Computed values

Co1 Mn1 (space group Pmma, no. 51) (P = 4 GPa) was studied in PET-OMAD-S (machine-learned potential), where its cell volume per atom equals 10 Å³ per atom.
MgS (space group R3m) was studied in r2SCAN meta-GGA (remark: without LO-TO splitting), where its ω_max(Γ) equals 380 cm^-1. In experiments on MgS (Fm-3m), the highest zone-centre phonon is 240 cm⁻¹ (infrared spectroscopy).
Within r2SCAN meta-GGA, MnIr2Ga (space group Fm-3m) is found to have a ΔEf of -0.5 eV/atom.
half-Heusler LiCdAs (space group F4̄3m, no. 216) was studied in PET-OMAD-S (machine-learned potential), where its longitudinal wave speed cL in a polycrystal equals 3.997 km/s, its aggregate shear-wave velocity VS equals 2.290 km/s and its elastic-constant Debye temperature TD equals 278.1 K.